Simulation summary

Within SCAN, CsMgAs (space group P4/nmm) is found to have a calculated smallest direct gap of 1.611 eV.
Fr2RbK3H6 (space group Cm) was studied in GGA-PBEsol, where its calculated smallest direct gap equals 2.122 eV.
Within HISS, SrCuAgGeS₃Se (space group P1) (remark: doubtful: this method may have relaxed the cell to another structure than the given one) is found to have a calculated smallest direct gap of 2.593 eV.
Sr₂Sn (space group Fm-3m) (at a pressure of 4 GPa) was studied in HSE, where its calculated smallest direct gap equals 0.758 eV.
Within ωB97X, Al₂CTe (space group I-42d) is found to have a calculated smallest direct gap of 5.740 eV.
Rb₄ClBr₃ (space group Pm-3m) (+1.2% axial strain in the [110] direction) was studied in GGA-PBEsol, where its calculated smallest direct gap equals 4.329 eV.
chalcopyrite MgSiAs₂ (biaxially strained by -3% in the (110) plane) was studied in HSE, where its calculated smallest direct gap equals 1.562 eV. When unstrained MgSiAs2 (I-42d) is measured, the band gap is 1.83 eV.
Within HSE, HgCd₄STe₄ (space group R3m) (biaxially strained by +1.6% in the (0001) plane) is found to have a calculated smallest direct gap of 0.754 eV, an energy relative to the unstrained cell of 3.968 meV/atom and a mean in-plane stress, positive in tension of 1.177 GPa.
Within GGA-PBEsol, Sc₂SbAsO₆ (space group R3m) (biaxially strained by +0.8% in the (10-10) plane) is found to have a calculated smallest direct gap of 3.926 eV.
In₂GaAlO₆ (space group P-6m2) was studied in PBEsol+D3(BJ), where its calculated smallest direct gap equals 2.060 eV.
Within HSEsol, Ga₅AlAs₆ (space group P31m) is found to have a calculated smallest direct gap of 1.376 eV.
Be₄CdS₅ (space group I-4m2) was studied in r²SCAN, where its calculated smallest direct gap equals 3.313 eV.
Within revTPSS, Al₂SiS (space group I-42d) is found to have a calculated smallest direct gap of 1.554 eV.
LiBaBi (space group P6₃/mmc) (in the unit cell of LiBaSb) was studied in HSE, where its calculated smallest direct gap equals 1.151 eV.
Within GGA-PBEsol, ilmenite-type CaSnO₃ (-3% strain along the [11-20] axis, no transverse cell relaxation) is found to have a calculated smallest direct gap of 3.540 eV.
Within HSE, Sc₂GaAlN₄ (space group P4/mmm) ((001)-plane biaxial strain: +2.4%, cell clamped out of plane) is found to have a calculated smallest direct gap of 1.715 eV, an energy relative to the unstrained cell of 17.91 meV/atom and a mean in-plane stress, positive in tension of 11.11 GPa.
Within HSE, BaScAgS2Se (space group Cmcm) is found to have a calculated smallest direct gap of 2.096 eV.
Within HSE12s, Rb4H4TeSSe2 (space group Cm) (on the lattice of Cs4H4TeSSe2) is found to have a calculated smallest direct gap of 3.342 eV.
Within TASK, CdSnGeO5 (space group C2/c) is found to have a calculated smallest direct gap of 3.451 eV.
ZnCd3Te4 (space group I-42m) was studied in HISS+SOC, where its calculated smallest direct gap equals 1.657 eV.
Ba2ScBiO6 (space group R-3) (-2% biaxial strain in the (0001) plane) was studied in M05-2X (remark: doubtful: the cell's symmetry or starting geometry may have kept it from a lower structure), where its calculated smallest direct gap equals 7.213 eV.
stannite-type Ag₂ZnGeS₄ was studied in HSE12s, where its calculated smallest direct gap equals 1.905 eV and its hole mass (harmonic mean over directions) equals 0.474 m_e. In the lab, Ag2ZnGeS4 (I-42m) shows a band gap of 2.5 eV (tetragonal).
AgAlS2 (space group R-3m) was studied in DD-RSH-CAM, where its calculated smallest direct gap equals 3.291 eV. As measured, AgAlS2 (I-42d) has a band gap of 3.13 eV (single crystal, room-temperature gap).
Within HSE12, MgZnCd5Te7 (space group Cm) (at 2 GPa) is found to have a calculated smallest direct gap of 2.238 eV.
BaSr₃Mg₂As₄ (space group Cm) was studied in HSE, where its calculated smallest direct gap equals 1.685 eV.
Within HISS, ScAlWO6 (space group P-31c) is found to have a calculated smallest direct gap of 5.187 eV.
Within DSH, chalcopyrite BeSiN₂ (at a pressure of 10 GPa) is found to have a calculated smallest direct gap of 5.730 eV.
Hf₃Si₄C₇ (space group R3m) was studied in HSE12s+SOC, where its calculated smallest direct gap equals 1.616 eV.
PdO₂ (space group P-3m1) was studied in r2SCAN+rVV10, where its calculated smallest direct gap equals 1.673 eV.
Ga₃Al₅N₈ (space group P3m1) was studied in HSE, where its calculated smallest direct gap equals 4.365 eV.
spinel CdIn2O4 (space group Fd-3m) (+1% uniaxial strain along [001], other dimensions held) was studied in r2SCAN+D4, where its calculated smallest direct gap equals 1.618 eV.
Within optB88-vdW, cubic BN (+2.4% axial strain in the [001] direction) is found to have a calculated smallest direct gap of 8.636 eV. When BN (hexagonal (layered), P63/mmc) is measured, the smallest direct gap is 6.42 eV (film, 300 K, photocurrent excitation spectroscopy).